Calculated properties

| Crystal | Symmetry | System | Functional | Result | experiment |
|---|---|---|---|---|---|
| V$_5$TaIr$_2$ | P$\bar{4}$m2 | - | SevenNet-l3i5 (machine-learned potential) | formation energy -0.45 eV per atom | - |
| BaIrRhO$_6$ | P312 | -0.5% uniaxial strain parallel to [0001] | DFT (LDA) | calculated band gap 0.00 eV | - |
| Rb$_2$K$_2$Sr$_3$CaSb$_4$ | Fmm2 | - | DFT (LDA) | calculated band gap 1.05 eV | - |
| Sc$_2$C | P$\bar{3}$m1 | (0001) in-plane biaxial strain of +1% | r2SCAN+D3(BJ)-ATM | volume 18.1 Å³ per atom | - |
| MoRu$_3$Si$_2$ | P4/mmm | - | hybrid DFT (HSE06) | density of states within about 0.2 eV of the Fermi level 0.273 states/eV per atom | - |
| Ga5P2As3 | I-4m2 | - | DFT (r2SCAN) | density 4.859 g/cm³; mean distance to the nearest neighbour 2.410 Å; lattice constant a 3.948 Å; lattice constant c 27.86 Å; mean distance from the Ga site to its 4 nearest neighbours 2.416 Å | - |
| Ca$_2$La$_4$Co$_3$Ni | Cm | - | DFT-PBEsol | volume 24.7 Å³ per atom | - |
| MgNaAgSnS4 | I-4 | - | DFT (r2SCAN) | electron effective mass 0.26 electron masses | - |
| ZnAl$_2$GeN$_4$ | Pm | - | PET-MAD-S 1.6+D3(BJ) (machine-learned potential) | formation energy -1.02 eV per atom | - |
| Y$_2$Ga | I4/mcm | - | DFT-PBEsol | bulk modulus 59 GPa | - |
| K3Ta2PO9 | P-3m1 | - | evGW0@PBEsol | calculated band gap 4.24 eV | - |
| orthorhombic PtGe | - | (100) in-plane biaxial strain of -0.75% | r2SCAN+SOC | volume 16.3 Å³ per atom | unstrained PtGe (Pnma): volume 16.08 Å³/atom (diffraction) |
| scheelite SrWO$_4$ | - | +1.6% uniaxial strain parallel to [110] | hybrid DFT (HSE06) | calculated smallest direct gap 6.034 eV | - |
| ZrRh$_2$ | P6$_3$/mmc | in the NbRh$_2$ lattice | DFT (r2SCAN) | resistivity from phonons at 300 K (in the basal plane) 30.23 μΩ cm; resistivity from phonons at 300 K (along c) 14.26 μΩ cm; electron-phonon coupling constant λ 0.260; electrons' mean free path at 300 K 8.608 nm | - |
| Sc$_3$InN$_4$ | P$\bar{4}$3m | - | SCAN+rVV10 | energy of mixing from InN and ScN in the F-43m structure -1.369 meV/atom | - |
| NaRa$_2$O$_6$I | Fm$\bar{3}$m | - | PET-MAD-S 1.6 (machine-learned potential) | volume 15.3 Å³ per atom | - |